Computed values

In experiments on BaF4Mg (Cmc21), a = 4.127, b = 14.514, c = 5.82 Å (250 K, diffraction, on the paper's own axes). With LDA, we obtain for orthorhombic BaF4Mg (space group Cmc21) a lattice parameter a of 4.042 angstrom, a lattice constant b of 14.153 angstrom and a cell parameter along the c axis of 5.713 angstrom.